DFT results

Within PBEsol+D3, trigonal ordered In₀.₅Al₀.₅N (No. 156) (P = 4 GPa) is found to have a mean atomic volume of 12.5 Å3/atom.
Within r²SCAN, tetragonal Ta₅MoSi₂ (No. 115) is found to have a mean atomic volume of 16.2 Å3/atom.
Within PET-MAD-S 1.6 (machine-learned potential), trigonal ordered Sn₀.₀₆₂₅Ge₀.₇₅Si₀.₁₈₇₅ (No. 156) ((0001) plane strained biaxially by +1.5%) is found to have a mean atomic volume of 23.6 Å3/atom.
monoclinic CdN₆ (No. 5) was studied in PBEsol, where its mean atomic volume equals 14.7 Å3/atom.
Within r²SCAN, tetragonal ordered Hg₀.₅Zn₀.₅Te (No. 122) is found to have a mean atomic volume of 31.8 Å3/atom.
hexagonal SnFe₃Ge₂ (No. 191) (under uniaxial strain of -1% in the [112̄0] direction) was studied in SevenNet-l3i5 (machine-learned potential), where its mean atomic volume equals 15.3 Å3/atom.
Within r²SCAN, hexagonal TiIrAs (No. 189) is found to have a mean atomic volume of 15.2 Å3/atom.
Within r²SCAN, monoclinic TiRhCu (No. 15) ((010) plane strained biaxially by +3%) is found to have a mean atomic volume of 14.4 Å3/atom.
When Li2O (Fm-3m) is measured, the volume is 8.22 Å³/atom (diffraction). Within PET-OMAD-S (machine-learned potential), Li2O (Pnma) is found to have a mean atomic volume of 7.6 Å3/atom.
rhombohedral ordered Mg₀.₅Zn₀.₅Se (No. 160) ((0001) plane strained biaxially by -3.6%) was studied in r²SCAN, where its mean atomic volume equals 23.3 Å3/atom.
cubic ordered PtAl₀.₇₅Ga₀.₂₅ (No. 229) was studied in HSE06, where its mean atomic volume equals 14.5 Å3/atom.
hexagonal RhAl₅ (No. 189) was studied in PBEsol, where its mean atomic volume equals 15.0 Å3/atom.